With TPSS, we obtain for AlSc5N6 (R32) an effective mass of electrons of 0.44 m0.
Calculations on InGaO3 (R3c) (-3% biaxial strain in the (11-20) plane) with GLLB-SC yield an effective mass of electrons of 0.24 m0.
Calculations on ScLiAg2F6 (Fm-3m) (at 6 GPa) with DFT (PBE) yield an effective mass of electrons of 0.47 m0.
In experiments on SrTiO3 (Pm-3m), the electron mass is 1.8 mₑ (roughly, a density-of-states mass, at light doping, below 9 K, from the electronic specific heat, on Nb-doped single crystals). Calculations on cubic strontium titanate with RPBE yield an effective mass of electrons of 0.56 m0.
With DFT (PBE), we obtain for a freestanding sheet of ordered Sb2S1.5Te1.5 (+0.5% biaxial strain in its plane) an effective mass of electrons of 0.15 m0.
With DFT (PBEsol), we obtain for ordered Sn0.25Si0.25Ge0.5O2 (P-1) (-0.5% biaxial strain in the (001) plane) an effective mass of electrons of 0.22 m0.
In experiments on unstrained ZnS (P63mc), the electron mass is 0.28 m_e (experimental value quoted from Madelung's 1992 compilation). Calculations on 2H-zinc sulfide (-1.5% uniaxial strain along [1-100]) with GLLB-SC yield an effective mass of electrons of 0.20 m0.
With r²SCAN+D3(BJ)-ATM, we obtain for ordered Mg0.5Zn0.5O (R3m) (+2.4% biaxial strain in the (0001) plane, other dimensions held) an effective mass of electrons of 0.27 m0.